| Compound | Space group | Case | Method | Remark | Result | measured |
|---|---|---|---|---|---|---|
| Hg₂CdSeTe₂ | Cm | cell parameters taken from Hg₂ZnSeTe₂ | HSEsol | - | calculated bandgap energy 0.35 eV | - |
| TiIrCoAl | F-43m | - | optB86b-vdW+SOC | - | electronic DOS in a window of about ±0.2 eV centered on the Fermi energy 0.401 states/eV per atom; largest atomic spin magnetic moment 0.920 μ_B; largest single-atom μ_orb (magnitude) 0.013 μ_B | - |
| BiSbS₂O₆F₂ | Pm | - | SevenNet-0 (machine-learned potential) | - | highest Gamma-point phonon wavenumber of the calculated cell 892.3 cm-1 | - |
| Ta₄Cr₃ | I4/mmm | - | r²SCAN | - | lowest ω_opt(Γ) (< 0 if imaginary) 33.90 cm-1 | - |
| Li₂CdGeS₂Se₂ | C2 | - | PBEsol | - | mean atomic volume 22.3 Å3/atom | - |
| IrAg2CuAl4 | P3m1 | -0.8% uniaxial strain along [11-20] | PET-MAD-S 1.6 (machine-learned potential) | - | mean atomic volume 15.7 Å3/atom | - |
| SnCdSeTe | P4mm | - | PBEsol | - | mean atomic volume 26.9 Å3/atom | - |
| MgCl2 | P42/mnm | - | PBEsol | - | mean atomic volume 21.5 Å3/atom | MgCl2 (P-3m1): volume = 22.68 Å³/atom (diffraction) |
| Ca₂PtPd | Fm-3m | - | r²SCAN | - | cell length a 6.966 Å; ρ 7.499 g/cc; mean nearest-neighbour distance 3.016 Å | - |
| ordered PbSe₀.₈Te₀.₂ | R3m | cell parameters taken from Hg₅Se₄Te | r²SCANh+SOC | - | calculated lowest direct bandgap 0.482 eV | - |
| TiTaAlC | P6₃mc | - | r²SCAN+SOC | - | heat of formation -0.77 eV/atom | - |
| YIrH₆ | R-3m | - | rVV10 | - | directionally averaged hole effective mass (harmonic mean) 0.309 m0; Voigt–Reuss–Hill shear modulus 44.00 GPa; VRH-averaged elastic modulus E 112.0 GPa; elastic stiffness constant C11 161.2 GPa; elastic stiffness constant C12 45.91 GPa | - |
| Cs3RbAu2P2 | Pm | - | PET-MAD-S 1.6 (machine-learned potential) | - | mean atomic volume 34.2 Å3/atom | - |
| TiCr₅ | C2/m | -2.4% (010) biaxial strain, out-of-plane dimension fixed | HSE06 | - | lowest ω_opt(Γ) (< 0 if imaginary) 221.5 cm-1 | - |
| RbGaC₂O₆ | R-3 | - | PBEsol | - | K0 61 GPa | - |
| MgTlO₆I | P312 | - | revTPSS | - | mean atomic volume 12.4 Å3/atom | - |
| BaHBr2 | P2/m | - | PBEsol | - | Voigt–Reuss–Hill shear modulus 10.50 GPa; VRH-averaged elastic modulus E 28.03 GPa; Poisson's ratio νH in the Hill approximation 0.335; polycrystalline longitudinal sound velocity 3.074 km/s; speed of sound (shear waves, polycrystal) 1.532 km/s; elastic Debye temperature θD 169.2 K | - |
| Mg3PbSe4 | Pmmm | - | PBEsol | - | lowest ω_opt(Γ) (< 0 if imaginary) 46.92 cm-1 | - |
| Lu₆TeO₁₂ | R-3 | - | HSEsol | - | calculated lowest direct bandgap 4.808 eV | - |
| gallium germanium telluride | C2/m | +2.25% [100] uniaxial strain | BEEF-vdW | doubtful: differences from other cells or methods may come from unequal k-meshes, smearings or other settings | lowest ω_opt(Γ) (< 0 if imaginary) 33.62 cm-1 | - |
| MgZn5S4Te2 | Cm | - | PET-MAD-S 1.6 (machine-learned potential) | - | lowest ω_opt(Γ) (< 0 if imaginary) 48.82 cm-1 | - |
| VNbMo₆ | Amm2 | - | r²SCAN | - | ρ 9.586 g/cc; mean nearest-neighbour distance 2.709 Å; cell length a 4.447 Å; length of lattice vector b 6.299 Å; c-axis length 8.900 Å; ⟨d⟩ from the V site to its 8 NNs 2.722 Å | - |
| CaPtAl | P-62m | - | PET-OMAD-S (machine-learned potential) | without LO-TO splitting | highest phonon wavenumber at q = 0 (without LO–TO splitting) 332 cm-1 | - |
| ScNiAl₂ | Cmcm | - | r²SCAN | - | electronic DOS in a window of about ±0.2 eV centered on the Fermi energy 0.384 states/eV per atom | - |
| ordered Mg₀.₅Zn₀.₅Se | R3m | - | SevenNet-l3i5 (machine-learned potential) | - | K0 47 GPa | - |
| Na₂BiH | I4mm | - | PBEsol | doubtful: the cell is unstable against strain in DFT | elastic stiffness constant C11 33.52 GPa; elastic stiffness constant C12 5.58 GPa; elastic stiffness constant C13 8.19 GPa; elastic stiffness constant C33 25.98 GPa; elastic stiffness constant C44 -10.78 GPa | - |
| RbMgTlF₄ | I4mm | - | rev-vdW-DF2 | - | heat of formation -2.88 eV/atom | - |
| Ba₃MoSe₆ | C2/m | - | LDA | - | calculated bandgap energy 0.00 eV | - |
| Au₂SiSe₃ | Cmc2₁ | - | LDA | - | calculated lowest direct bandgap 1.401 eV | - |
| AlBN₂ | Pm | - | r²SCAN+rVV10 | - | mean atomic volume 9.4 Å3/atom | - |
| Sn₂GaSbS₅ | R3m | - | LDA | - | mean atomic volume 22.0 Å3/atom | - |
| KSbSe₂ | R-3m | - | PBEsol | doubtful | ε∞ (isotropic average) 10.59; direction-averaged n(0) 3.254 | - |